DFT results

formula & space group & system & theory & remark & result & experiment \\
\hline
BaHgGeTe4 & Ama2 & temperature: 300 & r2SCAN & - & lattice thermal conductivity along the most conductive direction at room temperature (BTE, r2SCAN) 0.51 W/mK; isotropic average of the lattice thermal conductivity tensor at room temperature without isotopic disorder (phonon Boltzmann equation, r2SCAN meta-GGA) 0.47 W/mK; r2SCAN BTE 4ph share of heat-carrying phonon scattering at room temperature 16.6 %; Λ$_{50}$ at room temperature (phonon BTE, r2SCAN) 27.6 nm; a-axis lattice thermal conductivity at room temperature (r2SCAN, phonon BTE) 0.38 W/mK; phonon thermal conductivity along b at room temperature from r²SCAN Boltzmann transport calculations 0.50 W/mK & - \\
Cu2FeInSe4 & P-4m2 & temperature: 300 & r2SCAN & without scattering by spins & lattice thermal conductivity along the most conductive direction at room temperature (BTE, r2SCAN) 6.97 W/mK; isotropic average of the lattice thermal conductivity tensor at room temperature without isotopic disorder (phonon Boltzmann equation, r2SCAN meta-GGA) 6.41 W/mK; a-axis lattice thermal conductivity at room temperature (r2SCAN, phonon BTE) 6.97 W/mK; phonon thermal conductivity along b at room temperature from r²SCAN Boltzmann transport calculations 6.97 W/mK; phonon thermal conductivity along the c axis at room temperature from r2SCAN Boltzmann transport calculations 5.15 W/mK & - \\
LiGa3SnP4 & P3m1 & temperature: 300 & r²SCAN+rVV10 & - & lattice thermal conductivity along the most conductive direction at room temperature (BTE, r2SCAN) 23.34 W/mK; isotropic average of the lattice thermal conductivity tensor at room temperature without isotopic disorder (phonon Boltzmann equation, r2SCAN meta-GGA) 18.07 W/mK; r2SCAN BTE 4ph share of heat-carrying phonon scattering at room temperature 9.9 %; Λ$_{50}$ at room temperature (phonon BTE, r2SCAN) 127.6 nm; a-axis lattice thermal conductivity at room temperature (r2SCAN, phonon BTE) 23.34 W/mK; phonon thermal conductivity along b at room temperature from r²SCAN Boltzmann transport calculations 23.34 W/mK & - \\
Cs$_4$MgBi$_2$ & P2$_1$/c & temperature: 300 & r2SCAN & - & lattice thermal conductivity along the most conductive direction at room temperature (BTE, r2SCAN) 0.28 W/mK; isotropic average of the lattice thermal conductivity tensor at room temperature without isotopic disorder (phonon Boltzmann equation, r2SCAN meta-GGA) 0.26 W/mK; r2SCAN BTE 4ph share of heat-carrying phonon scattering at room temperature 14.5 %; Λ$_{50}$ at room temperature (phonon BTE, r2SCAN) 10.0 nm; a-axis lattice thermal conductivity at room temperature (r2SCAN, phonon BTE) 0.24 W/mK; phonon thermal conductivity along b at room temperature from r²SCAN Boltzmann transport calculations 0.28 W/mK & - \\
ZnBe$_2$Te$_3$ & I-4m2 & temperature: 300 & r²SCAN+rVV10 & - & lattice thermal conductivity along the most conductive direction at room temperature (BTE, r2SCAN) 24.57 W/mK; isotropic average of the lattice thermal conductivity tensor at room temperature without isotopic disorder (phonon Boltzmann equation, r2SCAN meta-GGA) 24.03 W/mK; r2SCAN BTE 4ph share of heat-carrying phonon scattering at room temperature 8.9 %; Λ$_{50}$ at room temperature (phonon BTE, r2SCAN) 114.1 nm; a-axis lattice thermal conductivity at room temperature (r2SCAN, phonon BTE) 24.57 W/mK; phonon thermal conductivity along b at room temperature from r²SCAN Boltzmann transport calculations 24.57 W/mK & - \\
Be$_2$AlCN & R3m & temperature: 300 & r2SCAN & - & lattice thermal conductivity along the most conductive direction at room temperature (BTE, r2SCAN) 52.15 W/mK; isotropic average of the lattice thermal conductivity tensor at room temperature without isotopic disorder (phonon Boltzmann equation, r2SCAN meta-GGA) 50.14 W/mK; r2SCAN BTE 4ph share of heat-carrying phonon scattering at room temperature 2.8 %; Λ$_{50}$ at room temperature (phonon BTE, r2SCAN) 72.5 nm; a-axis lattice thermal conductivity at room temperature (r2SCAN, phonon BTE) 52.15 W/mK; phonon thermal conductivity along b at room temperature from r²SCAN Boltzmann transport calculations 52.15 W/mK & - \\
Ag$_2$InGaTe$_4$ & I-4 & temperature: 300 & r²SCAN+rVV10 & - & lattice thermal conductivity along the most conductive direction at room temperature (BTE, r2SCAN) 1.48 W/mK; isotropic average of the lattice thermal conductivity tensor at room temperature without isotopic disorder (phonon Boltzmann equation, r2SCAN meta-GGA) 1.47 W/mK; r2SCAN BTE 4ph share of heat-carrying phonon scattering at room temperature 28.2 %; Λ$_{50}$ at room temperature (phonon BTE, r2SCAN) 74.7 nm; a-axis lattice thermal conductivity at room temperature (r2SCAN, phonon BTE) 1.48 W/mK; phonon thermal conductivity along b at room temperature from r²SCAN Boltzmann transport calculations 1.48 W/mK & - \\
AlTaO$_4$ & Pbcn & temperature: 300 & r2SCAN & - & lattice thermal conductivity along the most conductive direction at room temperature (BTE, r2SCAN) 14.02 W/mK; isotropic average of the lattice thermal conductivity tensor at room temperature without isotopic disorder (phonon Boltzmann equation, r2SCAN meta-GGA) 11.23 W/mK; r2SCAN BTE 4ph share of heat-carrying phonon scattering at room temperature 5.0 %; Λ$_{50}$ at room temperature (phonon BTE, r2SCAN) 48.3 nm; a-axis lattice thermal conductivity at room temperature (r2SCAN, phonon BTE) 14.02 W/mK; phonon thermal conductivity along b at room temperature from r²SCAN Boltzmann transport calculations 6.91 W/mK & AlTaO4 (C2/m): thermal conductivity 3.9 W/(m K) (polycrystal, 94.5% dense, 298 K, laser flash with DSC heat capacity) \\
CuBe$_2$GaTe$_4$ & I-42m & temperature: 300 & r2SCAN & - & lattice thermal conductivity along the most conductive direction at room temperature (BTE, r2SCAN) 20.51 W/mK; isotropic average of the lattice thermal conductivity tensor at room temperature without isotopic disorder (phonon Boltzmann equation, r2SCAN meta-GGA) 20.46 W/mK; r2SCAN BTE 4ph share of heat-carrying phonon scattering at room temperature 10.7 %; Λ$_{50}$ at room temperature (phonon BTE, r2SCAN) 156.7 nm; a-axis lattice thermal conductivity at room temperature (r2SCAN, phonon BTE) 20.51 W/mK; phonon thermal conductivity along b at room temperature from r²SCAN Boltzmann transport calculations 20.51 W/mK & - \\
ordered Cd$_{0.5}$Zn$_{0.5}$As$_2$ & F222 & temperature: 300 & r²SCAN+rVV10 & - & lattice thermal conductivity along the most conductive direction at room temperature (BTE, r2SCAN) 4.90 W/mK; isotropic average of the lattice thermal conductivity tensor at room temperature without isotopic disorder (phonon Boltzmann equation, r2SCAN meta-GGA) 3.91 W/mK; r2SCAN BTE 4ph share of heat-carrying phonon scattering at room temperature 8.1 %; Λ$_{50}$ at room temperature (phonon BTE, r2SCAN) 67.8 nm; a-axis lattice thermal conductivity at room temperature (r2SCAN, phonon BTE) 3.56 W/mK; phonon thermal conductivity along b at room temperature from r²SCAN Boltzmann transport calculations 3.18 W/mK & - \\
Cs3K2SnP3 & P21/c & temperature: 300 & r²SCAN+rVV10 & - & lattice thermal conductivity along the most conductive direction at room temperature (BTE, r2SCAN) 0.49 W/mK; isotropic average of the lattice thermal conductivity tensor at room temperature without isotopic disorder (phonon Boltzmann equation, r2SCAN meta-GGA) 0.45 W/mK; r2SCAN BTE 4ph share of heat-carrying phonon scattering at room temperature 12.1 %; Λ$_{50}$ at room temperature (phonon BTE, r2SCAN) 21.1 nm; a-axis lattice thermal conductivity at room temperature (r2SCAN, phonon BTE) 0.49 W/mK; phonon thermal conductivity along b at room temperature from r²SCAN Boltzmann transport calculations 0.42 W/mK & - \\
LuCuO$_2$ & Pnma & - & r2SCAN & - & lattice thermal conductivity along the most conductive direction at room temperature (BTE, r2SCAN) 9.88 W/mK & - \\
kesterite Cu$_2$ZnGeSe$_4$ & - & temperature: 300 & r2SCAN & - & lattice thermal conductivity along the most conductive direction at room temperature (BTE, r2SCAN) 6.44 W/mK; isotropic average of the lattice thermal conductivity tensor at room temperature without isotopic disorder (phonon Boltzmann equation, r2SCAN meta-GGA) 6.47 W/mK; r2SCAN BTE 4ph share of heat-carrying phonon scattering at room temperature 13.9 %; Λ$_{50}$ at room temperature (phonon BTE, r2SCAN) 165.9 nm; a-axis lattice thermal conductivity at room temperature (r2SCAN, phonon BTE) 6.38 W/mK; phonon thermal conductivity along b at room temperature from r²SCAN Boltzmann transport calculations 6.38 W/mK & Cu2ZnGeSe4 (phase not stated): thermal conductivity 3.21 W/(m K) (300 K) \\
Cs$_4$Hg$_3$ZnIn$_2$Ga$_2$Te$_{12}$ & C2/c & temperature: 300 & r2SCAN & - & lattice thermal conductivity along the most conductive direction at room temperature (BTE, r2SCAN) 0.28 W/mK; isotropic average of the lattice thermal conductivity tensor at room temperature without isotopic disorder (phonon Boltzmann equation, r2SCAN meta-GGA) 0.24 W/mK; r2SCAN BTE 4ph share of heat-carrying phonon scattering at room temperature 26.4 %; Λ$_{50}$ at room temperature (phonon BTE, r2SCAN) 17.4 nm; a-axis lattice thermal conductivity at room temperature (r2SCAN, phonon BTE) 0.28 W/mK; phonon thermal conductivity along b at room temperature from r²SCAN Boltzmann transport calculations 0.26 W/mK & - \\
IrPTe & Pca2$_1$ & temperature: 300 & r2SCAN & - & lattice thermal conductivity along the most conductive direction at room temperature (BTE, r2SCAN) 33.90 W/mK; isotropic average of the lattice thermal conductivity tensor at room temperature without isotopic disorder (phonon Boltzmann equation, r2SCAN meta-GGA) 34.45 W/mK; r2SCAN BTE 4ph share of heat-carrying phonon scattering at room temperature 5.3 %; Λ$_{50}$ at room temperature (phonon BTE, r2SCAN) 134.1 nm; a-axis lattice thermal conductivity at room temperature (r2SCAN, phonon BTE) 32.17 W/mK; phonon thermal conductivity along b at room temperature from r²SCAN Boltzmann transport calculations 27.91 W/mK & - \\
Sr$_4$PtAs$_2$ & I-42d & temperature: 300 & r²SCAN+rVV10 & - & lattice thermal conductivity along the most conductive direction at room temperature (BTE, r2SCAN) 1.35 W/mK; isotropic average of the lattice thermal conductivity tensor at room temperature without isotopic disorder (phonon Boltzmann equation, r2SCAN meta-GGA) 1.20 W/mK; r2SCAN BTE 4ph share of heat-carrying phonon scattering at room temperature 9.0 %; Λ$_{50}$ at room temperature (phonon BTE, r2SCAN) 10.2 nm; a-axis lattice thermal conductivity at room temperature (r2SCAN, phonon BTE) 1.12 W/mK; phonon thermal conductivity along b at room temperature from r²SCAN Boltzmann transport calculations 1.12 W/mK & - \\